PBE+D3(BJ) run on HfTaS₃Se (space group P3m1), under uniaxial strain of -0.75% in the [11̄00] direction finished: average strain perpendicular to the loading direction = 0.130 %
PBE run on Pb4Te3Se (space group Pm-3m), +2% uniaxial strain along [110] finished: strain energy Es = 2.019 meV per atom, uniaxial stress σ (positive in tension) = 0.964 GPa
PBE run on MgCdZn₂S₄ (space group Amm2) finished: hole effective mass (harmonic mean over directions) = 0.529 m₀
r²SCAN run on Sc₂YBAs₄ (space group Pmmm), at 5 GPa finished: density of electronic states g(E) within roughly 0.2 eV on either side of the Fermi level = 0.272 states/eV per atom
PBEsol run on WMoSe3Te, sheet, +1.5% uniaxial strain along a shortest lattice vector finished: lattice parameter a = 3.371 angstrom, cell length b = 5.729 angstrom, average nearest-neighbor distance = 2.547 angstrom, thickness t measured between outermost atomic centres = 3.530 angstrom, smallest first-neighbour distance of molybdenum = 2.513 angstrom, longest Mo–X distance (X = first-shell neighbor) = 2.696 angstrom
r2SCAN+D3(BJ) run on GaAlNP (space group Pmm2), +2% (001) biaxial strain finished: strain energy Es = 6.979 meV per atom, mean biaxial stress (tension positive) = 3.718 GPa
PBEsol run on CuPt-ordered GaAlAs₂, under uniaxial strain of +1.2% in the [0001] direction finished: V/N = 23.2 Å³ per atom
LDA run on hcp Ni (space group P6₃/mmc) finished: total magnetic moment per atom = 0.62 μB per atom; vs experimental value: Ni (Fm-3m): saturation moment per atom = 0.606 μB (extrapolated to 0 K)
HSE06@PBE run on InGaAlN₃ (space group Imm2), +2.4% (001) biaxial strain finished: computed direct band gap = 2.277 eV
LDA run on NaErS2 (space group R-3m) finished: V/N = 20.8 Å³ per atom; vs experimental value: volume = 22.11 Å³/atom (293 K, diffraction)
LDA run on Mg₂ZnO₃ (space group I4/mmm), +1.5% (001) biaxial strain, out-of-plane dimension fixed finished: strain energy Es = 5.085 meV per atom, mean biaxial stress (tension positive) = 5.562 GPa
rev-vdW-DF2 run on Pb4SSe3 (space group Pmm2) finished: V/N = 28.4 Å³ per atom
r²SCAN run on Ba₂Sc₂NiO₆ (space group I4mm) finished: total magnetic moment per atom = 0.18 μB per atom
PET-OMat-S (machine-learned potential) run on InAlN₂ (space group R3̄m) finished: ΔEf = -0.37 eV/atom
MS2 run on CTe₃Se (space group Cm) finished: density of electronic states g(E) within roughly 0.2 eV on either side of the Fermi level = 0.267 states/eV per atom
PET-OMat-S (machine-learned potential) run on MnGa₄ (space group Im3̄m), +2.4% (001) biaxial strain finished: strain energy Es = 9.554 meV per atom, mean biaxial stress (tension positive) = 3.471 GPa
LDA run on AlSb (space group I4̄m2) finished: density of electronic states g(E) within roughly 0.2 eV on either side of the Fermi level = 0.375 states/eV per atom, mean Fermi velocity ⟨vF⟩ = 11.72 10⁵ m/s
LDA run on Cr₅NiTe₆ (space group P3̄m1) finished: ΔEf = 0.13 eV/atom
PBE+D3(BJ) run on In₂GaAlO₆ (space group P6̄m2) finished: B0 = 173 GPa
PET-OMat-S (machine-learned potential) run on InSc₅Al₂N₈ (space group I4̄m2) finished: lowest zone-center optical phonon frequency (negative if imaginary) = 108.6 cm-1
PBE run on HgZn3S4 (space group Cm) finished: V/N = 21.8 Å³ per atom
HSE03 run on cubic HfO₂ (space group Fm3̄m) finished: computed direct band gap = 5.116 eV; vs experimental value: HfO2 (monoclinic, P21/c): smallest direct gap = 5.61 eV (powder, 300 K, diffuse reflectance)
rVV10 run on TeMoO₆ (space group P2₁/m) finished: mean Te-site bond distance (CN = 5) = 1.967 angstrom
CHGNet 0.3.0 (machine-learned potential) run on Hf2WVO8 (space group Cmmm), -1% biaxial strain in the (100) plane finished: V/N = 12.0 Å³ per atom
HSE06@PBE run on Mg3SSeTe (space group Imm2) finished: computed energy gap = 2.74 eV
r2SCAN+D3(BJ) run on Mo₂SSe₂Te (space group Cm), under uniaxial strain of -1.2% in the [001] direction finished: lattice parameter a = 26.97 angstrom, cell length b = 3.331 angstrom, unit cell dimension c = 5.680 angstrom, calculated density = 6.784 g/cm³, average nearest-neighbor distance = 2.511 angstrom, smallest first-neighbour distance of tellurium = 2.685 angstrom
PBE run on CoPd₄Ga (space group Pnma) finished: maximum atom-resolved spin moment = 1.870 μB
HSEsol run on Pb3Ge5S3Se5, sheet finished: computed direct band gap = 1.628 eV
MACE-MPA-0 (machine-learned potential) run on Cs₂InYBr₆ (space group Fm3̄m) (remark: without LO-TO splitting) finished: maximum zone-center phonon frequency (no LO-TO splitting) = 167 cm-1
r2SCAN+rVV10 run on W₃VS₈ (space group Pmm2) (remark: doubtful: it includes the strain energy of another functional's geometry) finished: ΔEf = -0.99 eV/atom
WC run on B20 CoSi (space group P213) finished: V/N = 10.6 Å³ per atom
MACE-MPA-0+D3(BJ) (machine-learned potential) run on TaNb₂P₃ (space group Cm) finished: B0 = 263 GPa